Simulation summary

CoScSi (Pnma) | r²SCAN | V/N: 15 Å³/atom
ordered Mg2Zr0.125Ti0.875O4 (C2) | r2SCANh | V/N: 11 Å³/atom
AuCu3In4Te8 (P1) | r2SCAN+rVV10 | V/N: 31 Å³/atom
OTi4 (P312) | r²SCAN | V/N: 14 Å³/atom
Nd3Sb2Se (Immm) | r2SCAN+rVV10 | V/N: 30 Å³/atom
C40 CrSi2 (P6_222) | r²SCAN | V/N: 12 Å³/atom [measured: volume 12.02 Å³/atom (diffraction)]
AsNd5S4 (I4/mmm) | r²SCAN | V/N: 25 Å³/atom
TlAsO3 (R-3) | r2SCAN+rVV10 | V/N: 16 Å³/atom
AgMgSb (I-4c2) | r²SCAN | V/N: 22 Å³/atom [measured: volume 22.27 Å³/atom (diffraction)]
Y3AgN (Imma) | r²SCAN | V/N: 22 Å³/atom
SrVO3 (P4/mbm) | r2SCAN+U | V/N: 12 Å³/atom [measured: SrVO3 (Pm-3m): volume 11.33 Å³/atom (diffraction)]
C15 Cu2Mg | r²SCAN | V/N: 14 Å³/atom [measured: volume 14.42 Å³/atom (diffraction)]
alpha-Sr3(PO4)2 (R-3m) | r²SCAN | V/N: 13 Å³/atom [measured: volume 12.76 Å³/atom (diffraction)]
SrEr2O4 (Pnma) | r2SCAN+rVV10 | V/N: 14 Å³/atom
Ag16FeS24Sn7Te8Zn8 (Cm) | r2SCAN+rVV10 | V/N: 24 Å³/atom
NiSn4Sr (Cmcm) | r²SCAN | V/N: 25 Å³/atom
Mn3SiC (Cmcm) | r²SCAN | V/N: 11 Å³/atom
ordered Hf0.5Ti2.5C2 (C2/m) | r²SCAN | V/N: 13 Å³/atom
NaCH2ON5·2H2O (C2/c) | r²SCAN | V/N: 10 Å³/atom
ordered CuAlSe1.5S0.5 (C2) | r2SCAN+rVV10 | V/N: 21 Å³/atom
Ca3In4Mg4 (Immm) | r²SCAN | V/N: 27 Å³/atom
B2GeO8Sm2 (Pbcn) | r²SCAN | V/N: 11 Å³/atom [measured: volume 10.91 Å³/atom (293 K, diffraction)]
L11 PdPt (R-3m) | r2SCAN+rVV10 | V/N: 15 Å³/atom
InO6Sc3 (Ia-3) | r²SCAN | V/N: 12 Å³/atom
AgGaS4Zn2 (I-42m) | r2SCAN+rVV10 | V/N: 20 Å³/atom
K2Se4SnZn (I-42m) | r²SCAN | V/N: 28 Å³/atom
Nd63W (Fm-3m) | r²SCAN | V/N: 35 Å³/atom
Ga4NdNi (Cmcm) | r²SCAN | V/N: 18 Å³/atom
Nb3SeS3 (P21/m) | r2SCAN+rVV10 | V/N: 20 Å³/atom
BaSiP2 (C2/c) | r²SCAN | V/N: 25 Å³/atom
Cl5In4K (Immm) | HSE | V/N: 33 Å³/atom
antiperovskite Ba3OSn | r²SCAN | V/N: 33 Å³/atom [measured: volume 32.34 Å³/atom (diffraction)]